First-principles data

At the DFT (PBEsol) level, Sr2NaO6I [Fm-3m] (remark: doubtful) shows a hole conductivity effective mass (directional harmonic mean) of 1.409 m₀. At the hybrid DFT (HSE06) level, a sheet of CuO (on the lattice of SnO) (remark: doubtful: this k-mesh is coarse for a metal) shows a workfunction of 4.80 eV. According to GFN1-xTB (tight binding), ordered In0.25Ga0.75P [R3m] has a cell volume per atom of 23.2 Å^3/atom. According to DFT (PBE), ordered Hf0.5Ti0.5O2 [P-4m2] has a crystal density of 7.506 g cm⁻³, an avg. NN distance rNN of 1.980 Å, an a-axis lattice constant of 3.498 Å, a unit-cell parameter c of 5.250 Å and an average Ti-site bond length (4 nearest neighbors) of 1.955 Å. Experiment gives Hf0.5Ti0.5O2 (Pbcn) a density of 7.21 g/cm³. According to PET-OMat-S (machine-learned potential), Cs4HfGeCl12 [R-3m] has a formation energy from the elements of -1.92 eV per atom. According to r²SCAN+D4, GaSe [P63/mmc] (in the unit cell of GaTe) has a calculated band gap of 0.39 eV. Experimentally, unstrained GaSe (layered) has a band gap of 2.05 eV (300 K, direct). According to PET-OMat-S (machine-learned potential), MnS [I-4m2] ((001)-plane biaxial strain: -1.5%) (remark: doubtful) has a strain energy per atom of 1.467 meV/atom and a mean in-plane normal stress in the tension-positive convention of -0.696 GPa. At the PBEsol+U level, TiPbO3 [R3m] shows a cell volume per atom of 12.3 Å^3/atom. In experiments on TiPbO3 (P4mm), the volume is 12.68 Å³/atom (298 K, diffraction).